CsBSe3 (P21/c): calculated and measured properties

Volume: lab: 28.56 Å³/atom (diffraction) | calculated: SevenNet-0 (machine-learned potential) 31.24 Å³/atom; r²SCAN+rVV10 28.22 Å³/atom; PBE 30.93 Å³/atom; r2SCAN 29.75 Å³/atom; PBEsol 28.08 Å³/atom; PET-OMAD-S (machine-learned potential) 28.21 Å³/atom; AM05 30.23 Å³/atom; PET-OMat-S+D3(BJ) (machine-learned potential) 28.39 Å³/atom; MACE-MPA-0+D3(BJ) (machine-learned potential) 28.24 Å³/atom